Computed values

CrSnF6 in R-3 by SevenNet-l3i5 (machine-learned potential) => volume 15 Å³/atom
KSbF6 in P42/mcm, at 2.5 GPa by PET-OMat-S (machine-learned potential) => volume 16 Å³/atom
Ag in Fm-3m by PBE => volume 18 Å³/atom; vs experimental value: volume = 17.05 Å³/atom (293 K, diffraction)
SnReSe4 in P2/m by LDA (remark: doubtful) => volume 22 Å³/atom
CoAl2 in P-3m1, at 4 GPa by EAM (force field) (remark: doubtful: it relaxed to a cell whose proportions differ from the given one's by over 8%) => volume 14 Å³/atom
CdSnGe2O7 in C2, -1.6% biaxial strain in the (001) plane by LDA => volume 12 Å³/atom
SrCaHfNbO6 in F-43m by SevenNet-l3i5 (machine-learned potential) => volume 14 Å³/atom
CdZn3SO3 in Pm by PET-OMat-S (machine-learned potential) => volume 16 Å³/atom
ordered In0.8Ga0.2P0.4As0.6 in R3m, +0.5% biaxial strain in the (11-20) plane by MACE-MPA-0 (machine-learned potential) => volume 28 Å³/atom
CuAgCl2 in P-4m2, at 3 GPa by MACE-MPA-0 (machine-learned potential) (remark: doubtful: it relaxed to a cell whose proportions differ from the given one's by over 8%) => volume 22 Å³/atom
MgRuP2 in R3m by SevenNet-0 (machine-learned potential) (remark: doubtful: it relaxed to a cell whose proportions differ from the given one's by over 8%) => volume 17 Å³/atom
ordered WSe1.25S0.75 in Cm by PBE+D3(BJ) => volume 19 Å³/atom
AlN in Fm-3m by LDA => volume 8 Å³/atom; vs experimental value: AlN (P63mc): volume = 10.43 Å³/atom (diffraction)
Bi2Pd in I4/mmm, +2.4% biaxial strain in the (001) plane by r²SCAN+rVV10 => volume 25 Å³/atom; vs experimental value: unstrained Bi2Pd (I4/mmm): volume = 24.46 Å³/atom (diffraction)
cubic BaTiO3, +2% biaxial strain in the (001) plane by PBE => volume 13 Å³/atom; vs experimental value: unstrained BaTiO3 (Pm-3m): volume = 12.86 Å³/atom (diffraction)
15R-SiC by GFN1-xTB (tight binding) => volume 11 Å³/atom; vs experimental value: SiC (P3m1): volume = 10.33 Å³/atom (diffraction)